[r2SCAN+rVV10] Mg4ZnSe5 (space group R3m): compression modulus = 53 GPa
[r2SCAN+U] rhombohedral K₃Mn₂O₈ (space group R3̄m): compression modulus = 33 GPa
[r2SCAN] orthorhombic ScAsS (space group Pnma): compression modulus = 96 GPa
[r2SCAN+rVV10] Sr2YSbO6 (space group P21/c): compression modulus = 149 GPa
[PBEsol] hexagonal CaGa₂ (space group P6₃/mmc): compression modulus = 55 GPa
[r2SCAN+rVV10] Lu2WO6 (space group P2/c): compression modulus = 185 GPa
[r2SCAN+rVV10] triclinic PuPS₄ (space group P1̄): compression modulus = 22 GPa
[r2SCAN] BiTa3O9 (space group P21/m): compression modulus = 120 GPa
[r2SCAN] D03 Fe₃Co (space group Fm3̄m): compression modulus = 202 GPa
[r2SCAN] Ca7Cu16MnS16 (space group P-3m1): compression modulus = 85 GPa
[r2SCAN+rVV10] monoclinic Cs₂Hg₂NiBr₈ (space group C2/m): compression modulus = 15 GPa
[r2SCAN] tetragonal NbPd₆In (space group P4/mmm): compression modulus = 183 GPa
[r2SCAN] Cs2CeO3 (space group Cmc21): compression modulus = 37 GPa
[r2SCAN+rVV10] GaAlSbAs (space group R3m): compression modulus = 63 GPa
[r2SCAN] orthorhombic SrThO₃ (space group Pnma): compression modulus = 119 GPa
[r2SCAN] ZnBeO2 (space group Pna21): compression modulus = 183 GPa
[r2SCAN+U] Ca4MnO5 (space group I4/m): compression modulus = 123 GPa
[r2SCAN] monoclinic Ag₁₃Zn₂ (space group C2/m): compression modulus = 104 GPa
[r2SCAN] orthorhombic Sc₃Ni₄Ge₄ (space group Immm): compression modulus = 140 GPa
[r2SCAN] orthorhombic Pd₂Al (space group Pnma): compression modulus = 175 GPa
[r2SCAN+rVV10] cubic ordered InSb₀.₇₅As₀.₂₅ (space group P4̄3m): compression modulus = 49 GPa
[r2SCAN] ZrOs (space group Pm-3m): compression modulus = 219 GPa
[r2SCAN+rVV10] monoclinic Na₂MgSnTe₄ (space group C2): compression modulus = 17 GPa
[r2SCAN] orthorhombic SrAu₂ (space group Imma): compression modulus = 58 GPa
[r2SCAN+rVV10] niggliite (PtSn): compression modulus = 153 GPa
[r2SCAN] rhombohedral Bi₂MgMnO₆ (space group R3): compression modulus = 115 GPa
[r2SCAN+rVV10] SrPbO2 (space group P21/m): compression modulus = 79 GPa
[PBEsol] β-TaON (space group P2₁/c): compression modulus = 290 GPa
[r2SCAN] orthorhombic Y₂GaTe (space group Cmcm): compression modulus = 66 GPa
[r2SCAN] orthorhombic Cd₂GeO₄ (space group Pnma): compression modulus = 49 GPa
[r2SCAN+rVV10] rocksalt YS: compression modulus = 103 GPa; vs experimental value: bulk modulus = 96.95 GPa (single crystal, from ultrasonic single-crystal elastic constants)
[PBEsol] Zr4BN (space group Imma): compression modulus = 127 GPa